Simulation summary

ammonium bromide in Imm2, No. 44 / r²SCAN (remark: doubtful: two programs disagree under PBEsol) / mean atomic volume: 13.4 Å³ per atom [observed: NH4Br (P-43m): volume = 10.67 Å³/atom (diffraction)]
vanadium monoxide in P4/nmm, No. 129 / r²SCAN / mean atomic volume: 8.8 Å³ per atom [observed: VO (Fm-3m): volume = 8.74 Å³/atom (diffraction)]
Hf3ZrGe4Sb4 in I4mm / DFT-LDA / electronic density of states near the Fermi level (within about 0.4 eV): 0.331 states/eV per atom
As3 Ba2 I3 Ra4 in P-1, No. 2 / HSE / calculated electronic band gap: 1.92 eV
zinc nitride (ZnN6) in P21/c, No. 14, uniaxial strain ε = +1.5% along [010] / rVV10 / calculated electronic band gap: 3.30 eV
Ge3 O8 Ti1 in P2/m, No. 10 / rigid-ion Morse (force field) / mean atomic volume: 9.7 Å³ per atom
Cu2Sn intermetallic in Fm-3m, No. 225 / r²SCAN (remark: without LO-TO splitting) / highest optical phonon frequency at Γ: 194 cm-1
Mg3Cu2In in P4/mmm / HSE / electronic density of states near the Fermi level (within about 0.2 eV): 0.268 states/eV per atom